Calculated properties

Compound; Symmetry; Case; Method; Remark; Result; experiment
SrPbTi2O6; I-42m; +1.5% isotropic strain within the (001) plane; GGA-PBEsol; -; "E_strained − E_unstrained 4.892 meV/atom; average in-plane stress (tensile positive) 4.594 GPa"; -
TiCu; C2/m; -; SevenNet-0 (machine-learned potential); -; "G_VRH 21.55 GPa; Hill-averaged Young's modulus 60.88 GPa; Poisson's ratio (Voigt–Reuss–Hill average) 0.412; isotropic aggregate V_P 4.791 km/s; v_t (polycrystal) 1.849 km/s; θ_D^el 254.9 K"; "Cu0.5Ti0.5 (alloy, amorphous): Debye temperature 326 K (calorimetric, melt-spun ribbon, from low-temperature T^3 term, pulse calorimetry); TiCu (amorphous): Young's modulus 98.6 GPa, Poisson's ratio 0.36 (293 K)"
NbW3Se8; Imm2; +4.5% shear strain between [001] and [010]; TPSS; doubtful; DOS within ~0.4 eV of E_F 0.262 states/eV per atom; -
MgCdZnO3; P3m1; -; MACE-MPA-0 (machine-learned potential); -; "G_VRH 32.48 GPa; Hill-averaged Young's modulus 87.83 GPa; single-crystal elastic constant C11 150.8 GPa; single-crystal elastic constant C12 69.61 GPa; single-crystal elastic constant C13 66.42 GPa; single-crystal elastic constant C33 188.3 GPa"; -
cubic niobium monocarbide; -; +2.25% isotropic strain within the (001) plane; DFT-LDA; -; volume per atom 11.5 Å³ per atom; unstrained NbC (Fm-3m): volume 11.16 Å³/atom (diffraction)
anti-Ruddlesden-Popper Sr4P2O; I4/mmm; (001) biaxial strain, ε_∥ = +4.5%, ε_⊥ = 0; HSE06@PBE; -; calculated minimum direct energy gap 1.905 eV; -
Hf; Im-3m; at 2 GPa; PET-MAD-S 1.6 (machine-learned potential); -; volume per atom 21.6 Å³ per atom; Hf (P63/mmc) at ambient pressure: volume 22.35 Å³/atom (diffraction)
bismuth oxide fluoride; R-3m; -1.2% isotropic strain within the (0001) plane; GGA-PBEsol; -; "unit-cell parameter a 3.918 Å; c-axis length 20.44 Å; ρ 8.945 g/cm^3; avg. NN distance r_NN 2.338 Å; shortest bond length from Bi to its first coordination sphere 2.263 Å; maximum first-shell bond length around bismuth 2.806 Å"; unstrained BiOF (E0_1 type, P4/nmm): density 9.1 g/cm³
KAgTa2O6; R32; -; GGA-PBEsol; -; volume per atom 12.4 Å³ per atom; -
magnesium tin nitride; P3m1; -; MACE-MPA-0 (machine-learned potential); -; "single-crystal elastic constant C44 50.38 GPa; Poisson's ratio (Voigt–Reuss–Hill average) 0.301; isotropic aggregate V_P 6.189 km/s; v_t (polycrystal) 3.302 km/s; θ_D^el 450.4 K"; -
ordered AlP0.5As0.5; R3m; +1% isotropic strain within the (0001) plane; GGA-PBE; -; "E_strained − E_unstrained 2.249 meV/atom; average in-plane stress (tensile positive) 1.618 GPa"; -
Na8Ti3SnO12; C2; under 2 GPa; r²SCAN+D3(BJ); -; calculated band gap 3.55 eV; -